Calculated properties

| formula | symmetry | system | experiment | method | computed minimum direct band gap [eV] |
|---|---|---|---|---|---|
| rhombohedral SrGe₂P₂ | R3̄m, #166 | 2D sheet, 1 ML | - | rev-vdW-DF2 | 1.152 |
| rhombohedral Ta₂RuNiSi₂ | R3m, #160 | - | - | HISS | 1.564 |
| monoclinic Rb₂H₂Te | C2/c, #15 | - | - | PBEsol | 3.187 |
| monoclinic RbNaCdO₂ (001) surface | C2/c, #15 | thickness t = 9.6 Å | - | HSE12s | 2.633 |
| monoclinic WMoSSe₃ | P2₁/m, #11 | 2D sheet, 2L | - | HSE06+D3 | 2.115 |
| monoclinic BaLaCuS₃ (010) surface | P2₁/m, #11 | thickness t = 6.1 Å | - | HSE12s | 1.951 |
| BaBiS2F | P4/nmm | (100) surface, 6.3 Å film | - | vdW-DF3-opt1 | 0.624 |
| orthorhombic BiGaO₃ | Pcca, #54 | - | - | vdW-DF | 2.176 |
| tetragonal YTOS (Y₂Ti₂O₅S₂) | I4/mmm, #139 | (101)-oriented surface, thickness t = 11.1 Å | bulk Y2Ti2O5S2 (Ruddlesden-Popper type layered perovskite, tetragonal, I4/mmm): band gap 1.9 eV (powder, UV-vis diffuse reflectance spectroscopy) | HSE06 | 2.130 |
| rhombohedral KScSeTe | R3m, #160 | - | - | MS2 | 1.823 |
| K2Sn3Te5 | C2/m | (100) surface, 13.6 Å film | - | HSE06 | 0.732 |
| Pb4SnS4Te | R3m | (11-20) surface, 4.2 Å film | - | HSE03 | 1.772 |